First-principles data

vdW-DF-C09 gives a two-dimensional structure of ZrSSe (+1.6% biaxial strain in its plane) (remark: doubtful) a valence band maximum below the vacuum level of 5.84 eV.
Experiment gives LiInSe2 (orthorhombic, Pna21) a band gap of 2.86 eV (direct). r2SCAN gives LiInSe2 (space group P-4m2, No. 115) a calculated smallest valence-to-conduction band gap at the same k-point of 1.711 eV.
Experiment gives unstrained VBO3 (R-3c) a volume of 8.64 Å³/atom (diffraction). MACE-MPA-0 (machine-learned potential) predicts that calcite-type VBO3 (+0.5% biaxial strain in the (0001) plane) has an average volume per atom of 9.4 Å^3/atom.
PET-OMAD-S (machine-learned potential) gives tetragonal K2SnBr6 (space group P4/mnc, No. 128) an average volume per atom of 32.1 Å^3/atom.
PET-OMat-S (machine-learned potential) predicts that InGaNSb (space group P3m1, No. 156) has a lowest zone-center optical phonon frequency (negative if imaginary) of 51.34 cm-1.
PBEsol gives alpha-Si3N4 (-1.5% biaxial strain in the (0001) plane) a harmonic average of the effective mass of holes over crystal directions of 1.477 m0 and a mean biaxial stress (tension positive) of -7.260 GPa.
LAK gives BaAl2HfO6 (space group P4/mmm) an effective mass of electrons of 0.62 m0.
PBE gives CaHfPd4P4 (space group C2/m) (-2% uniaxial strain along [010]) a lattice constant b of 3.931 angstrom.